Simulation summary

At the DFT (PBEsol) level, Tl3AsSe3 in R3m (+2.25% uniaxial strain along [1-100], other dimensions held) (remark: without LO-TO splitting) shows a highest optical phonon frequency at Γ of 233 cm-1. According to DFT (r2SCAN), PtCoGa in C2/m has a net magnetization of 0.46 Bohr magnetons per atom. According to hybrid DFT (HSE06), Sr5N2Se2 in C2/m (-3% biaxial strain in the (001) plane) has a theoretical minimum direct energy gap of 1.744 eV, a direction-averaged hole mass mh (harmonic mean) of 1.798 mₑ, a total energy per atom referenced to zero strain of 15.84 meV atom⁻¹ and an average in-plane stress (σxx + σyy)/2 (tensile > 0) of -3.209 GPa. At the DFT (PBEsol) level, CaS₂Sn in Imma shows a formation energy per atom of -1.31 eV/atom. According to DFT (r2SCAN), C₈H₁₀N₂ in P2₁/c (at 8 GPa) (remark: doubtful) has an electron effective mass of 1.29 mₑ. At the rVV10 level, C₆Cl₄O₂ in P2₁/c (at 3 GPa) shows a cell volume per atom of 14.4 A^3/atom. When C6Cl4O2 (P21/c) at ambient pressure is measured, the volume is 16.71 Å³/atom (123 K, diffraction). According to rVV10, Bi₂S₄Sc in R-3m (on the lattice of ScBi2Se4) (remark: doubtful: a control may not isolate what it is meant to, or may not be quite as described) has a density of electronic states g(E) within roughly 0.2 eV on either side of the Fermi level of 0.730 states/eV per atom. At the DFT (LDA) level, CaGe₂Mg₂ in I4/mmm shows a density of electronic states g(E) within roughly 0.2 eV on either side of the Fermi level of 0.362 states/eV per atom. According to DFT (r2SCAN), CaF2 in Fm-3m (+1% uniaxial strain along [111]) has a theoretical minimum direct energy gap of 8.261 eV. In the lab, unstrained CaF2 (Fm-3m) shows a smallest direct gap of 12.1 eV (far-UV reflectance). At the hybrid DFT (HSE06) level, Co₄CuNiPt₄ in Cm (at 1.5 GPa) shows a theoretical electronic band gap of 0.00 eV. At the hybrid DFT (HSE06) level, Cl₆MgZn₂ in C2/m (-1.5% biaxial strain in the (001) plane) shows an electron effective mass of 0.41 mₑ. According to PET-OMat-S (machine-learned potential), CdPd₆Pt in P4/mmm has a cell volume per atom of 15.8 A^3/atom. According to r2SCAN+rVV10, H₄O₂SSeSn₂ in Pc has a density ρ of 3.963 g/cc, an average nearest-neighbor distance of 1.735 Å, a cell length a of 5.942 Å, a b of 6.366 Å, a length of lattice vector c of 9.015 Å and a β (conventional cell) of 109.1 °. At the DFT (PBEsol) level, C₂SeSnTa₄ in P-6m2 shows a cell volume per atom of 14.9 A^3/atom. At the DFT (r2SCAN) level, Al₃HfPd₄ in R-3m shows a cell volume per atom of 15.3 A^3/atom. According to r2SCAN0+SOC, Al₅As₃In₃Sb₅ in R3m (on the lattice of Ga3Al5As3Sb5) has a theoretical electronic band gap of 1.24 eV. At the hybrid DFT (HSE06) level, Al₂Ga₂S₅Se in C2 (+0.75% biaxial strain in the (001) plane) shows a theoretical electronic band gap of 2.10 eV. At the DFT (LDA) level, BaO₆Rh₂Sr in P3m1 shows a density of electronic states g(E) within roughly 0.2 eV on either side of the Fermi level of 0.561 states/eV per atom. According to DFT (PBEsol), Cr₅TiTl₂ in P-4m2 has a density of electronic states g(E) within roughly 0.2 eV on either side of the Fermi level of 0.732 states/eV per atom. At the optB88-vdW level, S₃SrY₂ in P-3m1 (P3m1 order with 33% unlike pairs) (remark: doubtful: it includes the strain energy of another functional's geometry) shows an E − E(P-3m1 order, 33% unlike pairs) of 4.433 meV atom⁻¹. At the PET-OMat-S (machine-learned potential) level, Mg₂Pb₃S₃Se₂ in R-3m shows a lowest zone-centre optic mode frequency (negative when imaginary) of 33.61 cm-1. At the rVV10 level, I₃Ir in C2/m shows a Voigt–Reuss–Hill shear modulus of 12.66 GPa, a Hill Young's modulus EH of 32.47 GPa and a ν_VRH of 0.282. According to RS-DDH, InSe in P63mc has a theoretical minimum direct energy gap of 1.163 eV. When InSe (rhombohedral, R3m) is measured, the smallest direct gap is 1.35 eV. At the DFT (PBEsol) level, CuInSbTe₄ in Imma shows a cell volume per atom of 29.8 A^3/atom. According to DFT (LDA), Ge₂Ni in Fm-3m has a theoretical electronic band gap of 0.00 eV. According to DFT (r2SCAN), MoRu2Al6 in Fmmm (+1% biaxial strain in the (001) plane) has a cell volume per atom of 14.4 A^3/atom. At the DFT (r2SCAN) level, Ta3Pt2Ni in P21/m (remark: without LO-TO splitting) shows a highest optical phonon frequency at Γ of 242 cm-1. At the rVV10 level, HfS₁₀Ti₄ in P-3m1 (+3% biaxial strain in the (0001) plane) (remark: doubtful: the gap is so narrow that the bands may be crossed or inverted) shows a theoretical electronic band gap of 0.08 eV. At the DFT (PBEsol) level, Co₂La₂Sn in R-3m shows a formation energy per atom of -0.16 eV/atom. According to DFT (r2SCAN), L21 AlCrNi₂ has a density ρ of 6.765 g/cc, an average nearest-neighbor distance of 2.502 Å, a cell length a of 5.777 Å and an average nearest-neighbor distance at the 8-coordinate Cr site of 2.502 Å. According to DFT (r2SCAN), Zn2Cd2SSe2Te in Amm2 has a cell length a of 4.184 Å, a b of 8.363 Å, a length of lattice vector c of 12.01 Å, a density ρ of 5.319 g/cc and an average nearest-neighbor distance of 2.496 Å. According to MACE-MPA-0 (machine-learned potential), DyNb2Al4 in I4/mmm has a stiffness matrix element C44 of 56.54 GPa, a ν_VRH of 0.257, a polycrystalline P-wave velocity of 5.764 km s⁻¹, a transverse sound velocity vt of the polycrystalline aggregate of 3.296 km s⁻¹ and an elastic-constant Debye temperature TD of 411.3 K.